First-principles data

CaCl2, free-standing 2D crystal, in-plane uniaxial ε = -1.5%, ⊥ shortest lattice translation by r2SCAN+D3(BJ) => ionization potential 8.61 eV
VWO4 (space group P2_1/c), nonmagnetic calculation by vdW-DF-cx => volume 10.4 Å³/atom
Zn6S5Se (space group P-4m2), +1.5% uniaxial deformation along [110] by DFT-r2SCAN (remark: doubtful: it includes the strain energy of another functional's geometry) => strain energy 0.160 meV/atom
NbFeBa2O6 (space group P4/mmm), -0.75% (001) biaxial strain by DFT-PBEsol => lattice constant a 3.963 Å, c lattice constant 8.326 Å, ρ 6.596 g/cc, average nearest-neighbor distance 2.132 Å, shortest O–neighbor distance in the first coordination shell 1.968 Å, longest O–neighbour distance in the first coordination sphere 2.195 Å
SnZrBa2O6 (space group P4/mmm) by DFT (LDA) => calculated band gap Eg 3.15 eV [experiment: BaZr0.5Sn0.5O3 (alloy, Pm-3m): band gap = 4.2 eV (UV-vis diffuse reflectance at room temperature)]
beta-HgS (space group F-43m), constrained to the CdS lattice by DFT-HSE06 => calculated band gap Eg 0.48 eV [experiment: HgS (F-43m): optical gap = 0.54 eV (film, absorption edge from transmission and reflection)]
CuLaOSe (space group P4/nmm), -2% (110) biaxial strain by MACE-MPA-0 (machine-learned potential) => strain energy 5.614 meV/atom, average in-plane stress (tensile positive) -2.472 GPa
CdZn3O4 (space group Pm), +1.5% biaxial strain in the (001) plane by DFT-PBE (remark: doubtful: the gap is so narrow that the bands may be inverted) => directionally averaged hole effective mass (harmonic mean) 0.207 m₀
rock-salt PbSe (space group Fm-3m), (001) plane strained biaxially by +2%, remaining dimensions unchanged by GW (G0W0@LDA) => calculated smallest direct gap 0.596 eV [experiment: unstrained PbSe (rocksalt, Fm-3m): smallest direct gap = 0.29 eV (300 K, direct)]
TaLaBa2O6 (space group R-3) by HSE06@PBE => calculated band gap Eg 5.38 eV
Ni3Ag3Mn2 (space group P-4m2) by MACE-MPA-0 (machine-learned potential) => C44 68.44 GPa, ν_VRH 0.341
KScO2 (space group R-3m), -0.8% biaxial strain in the (0001) plane by DFT-PBE => strain energy 1.678 meV/atom, average in-plane stress (tensile positive) -2.149 GPa
AlGa2ScO6 (space group R-3), R-3-type order, 100% pairs of dissimilar atoms by DFT (LDA) (remark: doubtful: it includes the strain energy of another functional's geometry) => E − E(R3 ordering) 12.48 meV/atom
NbTaP2 (space group Imm2), (001) plane strained biaxially by +3%, remaining dimensions unchanged by DFT-PBEsol => average nearest-neighbor distance 2.555 Å, shortest P–neighbor distance in the first coordination shell 2.555 Å, longest P–neighbour distance in the first coordination sphere 2.584 Å
Ga2SeS (space group P3m1), P3m1-type order, 17% pairs of dissimilar atoms by PET-OMat-S+D3(BJ) (machine-learned potential) => volume 22.9 Å³/atom
ScBN2 (space group P3m1), under 5 GPa by DFT-PBE => directionally averaged hole effective mass (harmonic mean) 1.008 m₀